Ba3InS4Cl (No. 140) by HSEsol -> calculated band gap 3.8 eV
tetragonal pentavanadium trisilicide by PBE0 -> cell volume per atom 13 Å^3/atom [experimental value: volume = 13.21 Å³/atom (diffraction)]
alpha-germanium by DFT (LDA) -> isotropic shear modulus 51.3 GPa, polycrystalline elastic modulus E 124 GPa, isotropic Poisson's ratio 0.211, C11 122 GPa, C12 46.9 GPa, C13 46.9 GPa [experimental value: shear modulus = 55.3 GPa, Young's modulus = 133 GPa (polycrystal, 298 K), Poisson's ratio = 0.27 (diamond, 300 K), C11 = 124 GPa (diamond, 298 K, ultrasound), C12 = 49.4 GPa (298 K)]
cubic Laves phase yttrium dialuminide by r²SCAN0 -> C33 202 GPa, C44 73.8 GPa, C66 73.8 GPa